Measurements on Cr3Te4 (monoclinic, C2/m) find an ordered moment of 2.68 μB (single crystal, for Cr, 3 K, field-dependent magnetization M(H)). According to DFT (PBE), Cr3Te4 (C2/m) (collinear AFM, moments changing sign from one (010) plane to the next) has a density of states within about 0.4 eV of the Fermi level of 0.430 states/eV per atom and a largest spin moment on one atom of 3.572 μB.
According to DFT (PBEsol), ZrHfPb2O6 (I4mm) (under biaxial strain of +2% in the (110) plane) (remark: doubtful) has a hole mass (harmonic mean over directions) of 0.563 m_e.
At the DFT (PBEsol) level, V2SrP4O14 (P-1) (ε_[010] = -0.75%, uniaxial) shows a computed band gap of 0.00 eV.
When unstrained La (Fm-3m) is measured, the volume is 37.30 Å³/atom (diffraction). According to BLYP, hcp La (ε_[11-20] = +1.2%, uniaxial) has a volume of 40.8 Å³/atom.